DFT results

MoReS4 [P-3m1] / optB88-vdW / calculated energy gap 0.00 eV
ordered Mg0.25Cd0.25Zn0.5O [Pm, monoclinic], biaxial ε_∥ = +1.6%, (001) plane / HSE06@PBE / calculated min. direct gap 2.231 eV
3C-Ag / EAM (force field) / v_L (polycrystal) 3.820 km/s / polycrystalline transverse sound velocity 1.871 km/s / Debye temperature from elastic constants 242.8 K; vs experimental value: longitudinal speed of sound = 3.65 km/s (polycrystal, 295 K), transverse speed of sound = 1.61 km/s (polycrystal, 295 K), Debye temperature = 215 K (fcc, 298 K)
ordered Zr0.5Ti0.5O2 [P4/mmm, tetragonal] / MACE-MPA-0 (machine-learned potential) / ΔH_f -3.15 eV atom⁻¹; vs experimental value: ZrTiO4 (alloy, Pbcn): formation enthalpy = -2024 kJ/mol, or -3.496 eV/atom (298.15 K, oxide-melt solution calorimetry)
Ti3CrMo2N6 [P-6], +1.5% biaxial strain in the (0001) plane / AM05 / V/N 10.2 Å3/atom
ordered Ge0.125Si0.875 [R3m, rhombohedral] / DFT-LDA / electron effective mass m* 0.26 m0
ordered Hf0.5Ti0.5TaO4 [Cmmm, orthorhombic] / SevenNet-l3i5 (machine-learned potential) / V/N 11.9 Å3/atom
Zr2SnHfO8 [I-42m, tetragonal] / MACE-MPA-0 (machine-learned potential) / ΔH_f -3.09 eV atom⁻¹
GaAlNP [P3m1] / GGA-PBE / ΔH_f -0.42 eV atom⁻¹
GaAs [P63/mmc, hexagonal] / LDA (VWN)+SOC / density of states at the Fermi level 0.414 states/eV per atom
LaScTa2O8 [P2, monoclinic] / GGA-PBEsol / V/N 12.6 Å3/atom
NiIn2 [Fm-3m, cubic] / DFT-LDA / ΔH_f -0.20 eV atom⁻¹